MACE-MPA-0 (machine-learned potential) run on Ir3PbB [R-3m] finished: V/N = 15.1 A^3/atom
MS1 run on Nb₂MoAl [P4₂/mmc, no. 131] finished: V/N = 16.7 A^3/atom
r2SCAN+D3(BJ) run on VSCl [C2/m, no. 12] finished: V/N = 18.2 A^3/atom
GGA-PBEsol run on CaV₂In₄ [I4/mmm, no. 139] (remark: not the ground state) finished: V/N = 20.0 A^3/atom
r²SCAN run on CuPtAl12 [R-3] finished: V/N = 15.3 A^3/atom
GGA-PBEsol run on Cr₂BiTe₆ [P3̄1m, no. 162], no spin finished: V/N = 26.9 A^3/atom
PET-OMat-S (machine-learned potential) run on TaW₂C [Cmmm, no. 65] finished: V/N = 14.4 A^3/atom
HSE06 run on 27H-SiC [P3m1], -0.5% uniaxial strain along [11-20] finished: V/N = 10.2 A^3/atom; vs experiment: unstrained SiC (R3m): volume = 10.36 Å³/atom (diffraction)
r2SCAN+D3(BJ) run on C₆H₄BCl₃N₂Se [C2/m, no. 12], at 1.5 GPa finished: V/N = 12.9 A^3/atom; vs experiment: C6H4BCl3N2Se (C2/m) at ambient pressure: volume = 14.43 Å³/atom (296 K, diffraction)
rev-vdW-DF2 run on NbSnS₂Se₂ [P3̄m1, no. 164], -0.5% biaxial strain in the (0001) plane finished: V/N = 22.1 A^3/atom
rVV10 run on Si₇C₅Ge₂ [R3m, no. 160], at 4 GPa finished: V/N = 13.3 A^3/atom
GGA-PBEsol run on Cs₂CaSnO₄ [P2/m, no. 10] finished: V/N = 17.2 A^3/atom
PET-OMat-S (machine-learned potential) run on Hf₃Pd [Pm3̄n, no. 223] finished: V/N = 20.1 A^3/atom
r²SCAN run on Ta₃Ti₃WIr₅ [Cmm2, no. 35] finished: V/N = 15.5 A^3/atom
PET-OMat-S (machine-learned potential) run on TaW₄ [I4/m, no. 87] finished: V/N = 16.5 A^3/atom
MS-B86bl run on L12 TiIr3 [Pm-3m] finished: V/N = 14.1 A^3/atom; vs experiment: volume = 14.36 Å³/atom (diffraction)
HSE06 run on Ag4Au5Zn [P2/m], +1% uniaxial strain along [100] finished: V/N = 17.3 A^3/atom
EAM (force field) run on Fe₇Ni [Cmmm, no. 65] finished: V/N = 11.6 A^3/atom
GGA-PBEsol run on Ti8CdCu3 [C2/m] finished: V/N = 15.6 A^3/atom
r2SCAN+rVV10 run on Zr₅PbSe₈ [C2/m, no. 12] finished: V/N = 23.6 A^3/atom
r²SCAN run on LuZn₂Ga [Cmcm, no. 63] finished: V/N = 17.4 A^3/atom
EAM (force field) run on Ti₂WMoCo₈ [P3m1, no. 156], at 3 GPa finished: V/N = 12.8 A^3/atom
r²SCAN run on Cu3Ag2In [C2] finished: V/N = 15.1 A^3/atom
GGA-PBEsol run on iron selenide [R3̄m, no. 166] finished: V/N = 15.5 A^3/atom; vs experiment: FeSe (P4/nmm): volume = 19.66 Å³/atom (295 K, diffraction)